{"formula": "tetragonal V₂FePt₉", "sg": "P4/mmm", "xc": "r2SCAN", "formation energy per atom [eV/atom]": -0.45}
{"formula": "trigonal WSSe", "sg": "P3m1", "xc": "rev-vdW-DF2", "computed direct band gap [eV]": 1.139, "experimental value": "WSSe (alloy, P63/mmc): optical gap = 1.77 eV (1 layer, micro-photoluminescence peak)"}